| compound | symmetry | case | method | remark | result | experiment |
|---|---|---|---|---|---|---|
| tetragonal Pa2ZnSi2 | #127 | (210)-oriented surface | r2SCAN | - | γ_surf 1.5 J/m2 | - |
| Bi2O3 | P3221 | - | r2SCAN | - | cell volume per atom 22 Å³ per atom | Bi2O3 (P-421c): volume 16.91 Å³/atom (diffraction) |
| rhombohedral LaSmTh2O6 | #166 | - | r2SCAN0 | 4f moments left out; the magnetic order is undecided | largest local moment 0.21 Bohr magnetons; volume magnetization μ0M 0.07 T; energy advantage of parallel spin alignment over the best alternative arrangement 0.0 meV per magnetic atom | - |
| monoclinic In2GeO2 | #10 | - | r2SCAN | - | cell volume per atom 19 Å³ per atom | - |
| triclinic RbNbO3 | - | - | r2SCAN | - | enthalpy of formation -2.7 eV atom⁻¹ | - |
| monoclinic CaNiScO4 | #14 | - | r2SCAN+U | the magnetic order is undecided | largest local moment 1.16 Bohr magnetons; volume magnetization μ0M 0.00 T; energy advantage of parallel spin alignment over the best alternative arrangement 0.0 meV per magnetic atom | - |
| trigonal Mg3As2 | - | - | diffusion Monte Carlo on cohesion (with LDA's fixed nodes, against r2SCAN+rVV10) | - | change in cohesive energy on going from DFT to diffusion QMC -0.23 eV atom⁻¹ | - |
| rhombohedral CoAlO3 | #161 | temperature: 800 | PET-MAD corrected by r2SCAN+U, by classical dynamics at 300 K | - | linear thermal expansivity at 300 K by molecular dynamics using an interatomic potential corrected by density functional theory 8.3 10⁻⁶/K | - |
| trigonal PdGa2O3 | #143 | - | r2SCAN | - | D_calc 7.57 g/cm^3; formation energy ΔEcp relative to the most competing phases 82 meV/atom; cohesive energy of the solid 4.71 eV atom⁻¹; DOS at the Fermi level 0.27 per eV per atom | - |
| tetragonal Zn2CoF6 | #136 | - | r2SCAN+U+rVV10 | - | cell volume per atom 11 Å³ per atom | - |
| orthorhombic Ta2Mn4Al3C3 | #63 | - | r2SCAN | - | largest local moment 2.16 Bohr magnetons; volume magnetization μ0M 0.00 T; absolute DOS spin polarization at EF 0.00 %; energy advantage of parallel spin alignment over the best alternative arrangement -48 meV per magnetic atom | - |
| orthorhombic ScSi | #65 | - | a learned potential, on a structure that the potential relaxed and DFT didn't | - | equilibrium volume V0 from ML force field relaxation only (no DFT relaxation) 18.98 Å³ per atom; MLIP formation energy (MLIP-relaxed structure, no DFT relaxation) -0.670 eV atom⁻¹; ΔE_MLIP vs. competing phases (MLIP-relaxed, not DFT-relaxed) 152 meV/atom | - |
| tetragonal TlPbOF | #129 | - | HSE06 | - | calculated VBM–CBM gap 2.0 eV | - |
| α-B6O | - | - | r2SCAN | - | D_calc 2.62 g/cm^3; formation energy ΔEcp relative to the most competing phases -41 meV/atom; cohesive energy of the solid 6.47 eV atom⁻¹ | density 2.64 g/cm³ (B4C type, powder) |
| monoclinic Fe2Co2B | #6 | - | r2SCAN | - | cell volume per atom 10 Å³ per atom | - |
| monoclinic Ni3In2Bi5 | #10 | - | r2SCAN+rVV10 | - | enthalpy of formation -0.1 eV atom⁻¹ | - |